{"formula": "PbSi9", "sg": "#82", "case": "[110]–[001] shear strain: +5.4%", "xc": "GLLB-SC", "theoretical band gap Eg [eV]": 0.34}
{"formula": "In3GaSc2N6", "sg": "#8", "case": "(100) biaxial strain, ε = -3%", "xc": "DFT-PBE", "electron effective mass [m0]": 0.20}
{"formula": "half-Heusler YNiBi", "sg": "F-43m", "xc": "GW (G₀W₀@PBE)", "theoretical band gap Eg [eV]": 0.76}
{"formula": "InCu2LaBa2O7", "sg": "#25", "xc": "DFT-PBEsol", "mean atomic volume [Å³/atom]": 14.5}
{"formula": "AlGaB2N4", "sg": "#38", "case": "uniaxial strain ε = +1% along [100]", "xc": "DFT-PBEsol", "remark": "doubtful", "electron effective mass [m0]": 0.49}
{"formula": "Pb3ZrTi2O9", "sg": "P4mm", "case": "+0.75% biaxial strain in the (001) plane", "xc": "SevenNet-l3i5 (machine-learned potential)", "strain energy [meV atom⁻¹]": 0.430, "direction-averaged in-plane stress σip (positive for tension) [GPa]": 0.596}
{"formula": "Ti2TaBa3O9", "sg": "#123", "case": "uniaxial strain ε = -4.5% along [100]", "xc": "DFT-PBE", "lattice parameter c [Å]": 12.48, "volumetric mass density [g/cm3]": 6.935, "average nearest-neighbor distance [Å]": 2.146, "shortest O–neighbor distance in the first coordination shell [Å]": 1.942, "longest O–X distance (X = first-shell neighbor) [Å]": 2.235, "average strain perpendicular to the loading direction [%]": 1.309}
{"formula": "Bi2K3", "sg": "#15", "xc": "PET-OMAD-S (machine-learned potential)", "mean atomic volume [Å³/atom]": 40.2}
{"formula": "Ca3SbPO8", "sg": "#160", "case": "at the lattice parameters of Ca3AsPO8", "xc": "DFT-PBE", "remark": "doubtful", "directional harmonic mean hole mass ⟨1/mh*⟩⁻¹ [m0]": 1.918}
{"formula": "MnCr2O4 (manganese(II) chromite)", "sg": "#109", "case": "(100) biaxial strain, ε = -1.5%", "xc": "HSEsol", "theoretical min. direct gap [eV]": 3.749, "maximum local spin moment [μ_B]": 4.449, "lab value": "unstrained MnCr2O4 (Fd-3m): band gap 2.5 eV (single crystal, 10 K, optical conductivity onset from reflectivity)"}
{"formula": "TlCe3", "sg": "#221", "case": "(001) biaxial strain, ε = +1%", "xc": "DFT-PBEsol", "theoretical band gap Eg [eV]": 0.00}
{"formula": "2H-tin(IV) sulfide", "xc": "PBE+D3(BJ)", "theoretical band gap Eg [eV]": 1.23, "lab value": "optical gap 2.29 eV (300 K, piezoreflectance)"}
{"formula": "rutile germanium oxide", "xc": "DFT (LDA)", "ΔHf [eV atom⁻¹]": -1.99, "lab value": "formation enthalpy -580.2 kJ/mol (crII, 298.15 K)"}
{"formula": "AlTaO4", "sg": "P-4m2", "case": "at 12 GPa", "xc": "GW (G₀W₀@PBE)", "theoretical band gap Eg [eV]": 4.77}
{"formula": "VNb3O8", "sg": "#10", "xc": "DFT-PBEsol", "remark": "doubtful: it includes the strain energy of another functional's geometry", "ΔHf [eV atom⁻¹]": -2.58}
{"formula": "Zr2HfMg", "sg": "#25", "xc": "DFT-PBE", "average DOS within approximately ±0.2 eV of the Fermi level [states/eV per atom]": 1.122}
{"formula": "K2ReCl3Br3", "sg": "R3m", "case": "+1.5% shear strain between [0001] and [1-100]", "xc": "DFT-PBEsol", "maximum local spin moment [μ_B]": 2.324}
{"formula": "Ag3Cu3Sn2", "sg": "Pm", "xc": "DFT-PBEsol", "average DOS within approximately ±0.2 eV of the Fermi level [states/eV per atom]": 0.280}
{"formula": "Ge4S2SeTe", "sg": "I-4m2", "case": "at 2 GPa", "xc": "DFT-PBE", "a-axis length [Å]": 5.614, "lattice parameter c [Å]": 11.13, "volumetric mass density [g/cm3]": 5.312, "average nearest-neighbor distance [Å]": 2.697, "shortest Se–neighbor distance in the first coordination shell [Å]": 2.812, "longest Se–X distance (X = first-shell neighbor) [Å]": 2.872}
{"formula": "ZrSi2O6", "sg": "#21", "xc": "PET-OMat-S (machine-learned potential)", "mean atomic volume [Å³/atom]": 17.4}
{"formula": "MnCo6Pt", "sg": "P4/mmm", "xc": "PET-OMat-S (machine-learned potential)", "remark": "without LO-TO splitting", "top zone-centre optical mode [cm^-1]": 245}
{"formula": "Ta2AlNi", "sg": "Pmm2", "case": "at 8 GPa", "xc": "SevenNet-l3i5 (machine-learned potential)", "mean atomic volume [Å³/atom]": 15.1}
{"formula": "MoAg3", "sg": "#225", "xc": "DFT-PBE", "remark": "not the ground state", "volumetric mass density [g/cm3]": 10.09, "average nearest-neighbor distance [Å]": 2.820, "a-axis length [Å]": 6.512, "average distance from the Ag site to its 8 nearest neighbors [Å]": 2.820}
{"formula": "AsP", "case": "nanosheet, both in-plane lattice constants changed by +1.5%", "xc": "DFT-PBEsol", "ionization potential [eV]": 4.71}
{"formula": "Al2Ga3YN6", "sg": "#8", "xc": "PET-OMAD-S (machine-learned potential)", "mean atomic volume [Å³/atom]": 12.0}
{"formula": "CuAl", "sg": "#123", "xc": "DFT-PBE", "volumetric mass density [g/cm3]": 5.560, "average nearest-neighbor distance [Å]": 2.612, "a-axis length [Å]": 2.859, "lattice parameter c [Å]": 3.309, "average distance from the Cu site to its 12 nearest neighbors [Å]": 2.694, "lab value": "CuAl (body-centered orthorhombic): density 5.13 g/cm³"}
{"formula": "Cs2HF", "sg": "#166", "case": "uniaxial strain ε = +1.2% along [0001]", "xc": "DFT-PBE", "mean atomic volume [Å³/atom]": 30.8}
{"formula": "WSSe", "case": "nanosheet, both in-plane lattice constants changed by -0.75%", "xc": "MS2", "strain energy [meV atom⁻¹]": 1.929, "mean in-plane 2D stress (positive = tensile) [N/m]": -1.322}
{"formula": "InAlO3", "sg": "R3m", "xc": "AM05", "Hill shear modulus [GPa]": 86.17, "VRH-averaged elastic modulus E [GPa]": 223.8, "elastic constant C11 [GPa]": 284.5, "elastic constant C12 [GPa]": 144.8, "elastic constant C13 [GPa]": 121.8}
{"formula": "GaInAsSb", "sg": "#156", "xc": "DFT-PBEsol", "mean atomic volume [Å³/atom]": 28.5}
{"formula": "RbNbO3 (rubidium niobate)", "sg": "#99", "case": "at the lattice parameters of KNbO3", "xc": "GW (G₀W₀@LDA)", "theoretical band gap Eg [eV]": 2.88}
{"formula": "K3PCl6", "sg": "#225", "xc": "DFT (r2SCAN)", "mean atomic volume [Å³/atom]": 29.9}